Formula	Symmetry	System	Theory	Remark	Result	experiment
cubic perovskite strontium manganese trioxide	-	-	r²SCAN+rVV10	-	bulk elastic modulus 204 GPa	SrMnO3 (6-layer polytype, P63/mmc): bulk modulus = 143.7 GPa (powder, synchrotron XRD in diamond anvil cell)
CdTeMoO6	P-42_1m, No. 113	+2.4% biaxial strain in (001), no Poisson relaxation	rev-vdW-DF2	-	average electron effective mass 1.92 m0	-
AgPt7	Fm-3m, No. 225	-	DFT (PBEsol)	-	mass per unit volume 20.24 g/cm3; nearest-neighbor distance averaged over all atoms 2.775 Å; lattice parameter a 7.849 Å; mean distance d_avg of the 12 nearest atoms from the Ag site 2.775 Å	-
ordered MoSe1.5S0.5	-	two-dimensional (2D) nanosheet	MS2	doubtful	electron affinity χ 4.31 eV	-
InScSe3	-	two-dimensional (2D) nanosheet	DFT-LDA	-	calculated direct gap Eg,dir 1.976 eV	-
Pb3CdS4	R-3m	+2% biaxial strain in the (0001) plane	DFT-LDA	-	average electron effective mass 0.15 m0	-
Ti5CN4	I4/m, No. 87	constrained to the Hf5CN4 lattice	r2SCAN meta-GGA	-	DOS near EF (about ±0.2 eV) 0.422 states/eV per atom	-
In2Ga2AlSb5	R3m	+1.5% biaxial strain in the (0001) plane	MACE-MPA-0+D3(BJ) (machine-learned potential)	-	strain-induced change in total energy 4.283 meV per atom; mean biaxial stress (tension positive) 1.443 GPa	-
LaRhGe3	I4mm, No. 107	-	PET-OMAD-S (machine-learned potential)	-	atomic volume 19.3 Å3/atom	-
BaAl4	I4/mmm, No. 139	under 6 GPa	DFT (PBEsol)	-	volumetric strain -8.789 %	-
wurtzite cadmium(II) selenide	P6_3mc, No. 186	-	DFT (PBE)	-	lowest zone-center optical phonon frequency (negative if imaginary) 35.11 cm^-1	-
Mo3SnS8	-	two-dimensional (2D) nanosheet	vdW-DF-C09	doubtful	vacuum work function 5.81 eV	-